First-principles data

[PET-OMat-S (machine-learned potential)] Ga1 Ni6 W1 (No. 123), Al_Ga, 1 in 4: substitution energy = -0.55 eV
[r2SCAN] Ag2 Lu1 O4 (No. 88): calculated band gap = 0.00 eV
[r2SCAN] Mo1 Pt2 (No. 12): density of states within about 0.4 eV of the Fermi level = 0.573 states/eV per atom
[r2SCAN] Cu1 Ru1 Ta1 (No. 107), Pt_Ru, 1 in 9: density of states within about 0.4 eV of the Fermi level = 0.575 states/eV per atom
[PET-OMat-S (machine-learned potential)] Ga4 Li4 S4 Se3 Te1 (No. 1): volume = 22.9 Å³/atom
[HSE06] In4GaN5 (Imm2), (100) surface, 5.2 Å film: calculated band gap = 1.37 eV; vs lab value: Ga0.2In0.8N (alloy, P63mc): band gap 0.98 eV (film, 10 K, photoluminescence)
[r2SCAN] S1 Se2 Y2 (No. 71), (010) face, 5.6 Å film: electron affinity = 3.78 eV
[PBEsol] Mg6 Sn2 Sr1 (No. 123), Bi_Sn, 1 in 8 (remark: doubtful): density of states within about 0.4 eV of the Fermi level = 0.385 states/eV per atom
[r2SCAN] Hf2Si (dihafnium silicide) (No. 189), (10-10) face, 18.8 Å film: mean distance to the nearest neighbour = 2.721 Å, distance between the film's outermost nuclei = 17.20 Å, shortest distance between two atoms = 2.626 Å
[HSE06] Au1 Fe2 Pd3 (No. 123), (110) face, 7.7 Å film (remark: doubtful): spin polarisation near the Fermi level = -11.86 %
[HSE06] Re3 S4 Ta1 Te4 (No. 160), Sb_S (next to 3 Re), 1 in 16: substitution energy = 1.84 eV
[LDA] Rh4CuAl3 (Pmmm), Co substituting for Rh (next to 8 Al and 6 Rh), 1 in 16: density of states within about 0.4 eV of the Fermi level = 0.427 states/eV per atom